w-BN in P63mc; HSEsol; volume 6 Å³ per atom [experiment: BN (F-43m): volume = 5.91 Å³/atom (diffraction)]
Cd₃Zn₇Al₄Se₁₅ (cadmium zinc aluminum selenide) in P1, treated as non-magnetic; r2SCAN meta-GGA; volume 25 Å³ per atom
KCuPtS₃ (potassium copper platinum sulfide) in C2/m; r2SCAN meta-GGA; volume 21 Å³ per atom
SrLaAlGeO₆ in R3; r2SCAN meta-GGA; volume 11 Å³ per atom